DFT results

WS₂ (tungsten disulfide) (P6₃/mmc), two-dimensional crystal, thickness 1 layer by LDA => ionization potential 5.95 eV [experiment: WS2 (R3m): ionisation energy 5.74 eV (film, 1 layer)]
4H-silicon carbide, (10-10) facet, d_slab = 8.1 Å, hydrogen termination by HSE06@PBE => ionization potential 5.63 eV
Bi₄SeS₅ (Pm), two-dimensional crystal, thickness 1 layer by r2SCAN+D4 (remark: doubtful) => ionization potential 6.40 eV
BN (boron nitride) (P-6m2), two-dimensional crystal, thickness 1 layer by LDA => ionization potential 6.09 eV
wurtzite ZnS (P63mc), (11-20) surface, 5.7 Å film by PBE+D4 => ionization potential 6.19 eV [experiment: ZnS (phase not stated): ionisation energy 7.5 eV]
Bi2Te2Se (R-3m), sheet, 1 layer by HSE06@PBE => ionization potential 5.66 eV
diamond-cubic germanium, (1 1 1) facet, d_slab = 13.1 Å, hydrogen termination by PBEsol => ionization potential 4.40 eV
PtAsBr (P3m1), sheet, 3 layers by PBEsol (remark: doubtful) => ionization potential 4.23 eV
HfTiO₄ (hafnium titanate) (P2/c), (0 0 1) facet, 5.0 Å thin film by PBE => ionization potential 6.01 eV
diamond cubic Si (Fd-3m), (111) surface, 12.6 Å film, hydrogen-capped by r²SCAN => ionization potential 4.90 eV
Ca₂VN₃ (C2/c), (0 0 1) facet, 5.7 Å thin film by PBE0 => ionization potential 5.24 eV
CuPt-ordered InGaP₂ (R3m), (11-20) facet, 6.1 Å thin film by HSE06@PBE => ionization potential 5.71 eV
HgZnSeTe (P3m1), (11-20) facet, 8.6 Å thin film by vdW-DF-cx => ionization potential 5.52 eV
MgZn₂S₂Se (I-4m2), (1 0 0) facet, 8.0 Å thin film by PBE+D3(BJ) => ionization potential 6.04 eV
LiSbF₂Br₂ (Pmn2₁), (1 0 0) facet, 5.9 Å thin film by LDA => ionization potential 6.28 eV
LiAsSe₂ (C2/m), (1 1 0) facet, 5.4 Å thin film by LDA => ionization potential 5.36 eV
CsI₃ (cesium triiodide) (Pnma), (0 0 1) facet, 10.1 Å thin film by PBEsol => ionization potential 5.90 eV
LaSO (Cmce), (1 1 0) facet, 10.9 Å thin film by r²SCAN => ionization potential 3.81 eV
SnGeO4 (P-421m), (001) surface, 12.2 Å film by RPBE+D3 => ionization potential 5.71 eV
Al₃PAsSb (Cm), (0 1 0) facet, 6.1 Å thin film by r²SCAN => ionization potential 5.51 eV
Al₂SeS (R3m), two-dimensional crystal, thickness 1 layer by HSE06@PBE (remark: doubtful) => ionization potential 6.58 eV
chalcopyrite MgSiAs2 (I-42d), (110) surface, 8.4 Å film by r2SCAN+rVV10 => ionization potential 5.39 eV
RbSrCO₃F, film with its surfaces parallel to the (11-20) planes, around 8 angstroms thick, outermost oxygen swapped out for selenium by PBEsol => ionization potential 5.03 eV
Cd2ZnS2Se (Imm2), (010) surface, 4.1 Å film by PW91 => ionization potential 5.60 eV
NaI (sodium iodide), film with its surfaces parallel to the (110) planes, around 11 angstroms thick, outermost sodium swapped out for silver by PBEsol => ionization potential 6.26 eV
wurtzite gallium phosphide (P6₃mc), (10-10) facet, 13.4 Å thin film by LDA => ionization potential 5.39 eV [experiment: GaP (F-43m): ionisation energy 5.86 eV]
chalcopyrite AgGaS2 (I-42d), (110) surface, 6.0 Å film by LDA => ionization potential 6.22 eV
CdHgZnTe3 (Imm2), (010) surface, 4.5 Å film by WC => ionization potential 5.22 eV
KHgAs (P63/mmc), (11-20) surface, 9.0 Å film by r²SCAN => ionization potential 3.98 eV
Ga₈Se₅TeS₂, two-dimensional crystal by HSE06@PBE (remark: doubtful) => ionization potential 5.93 eV
sinoite (disilicon dinitride oxide), (0 1 0) facet, 11.1 Å thin film by LDA => ionization potential 6.86 eV
Zn4S3Se (Cm), (010) surface, 5.8 Å film by LDA => ionization potential 6.18 eV